Computed values

Within HSE06, a (100) slab of In₃PAs₂ (space group No. 44) (thickness t = 6.4 Å) is found to have a theoretical direct band gap of 1.548 eV. Measurements on bulk In3PAs2 (alloy, F-43m) find a band gap of 0.7 eV (0 K, transmission edge and photoluminescence).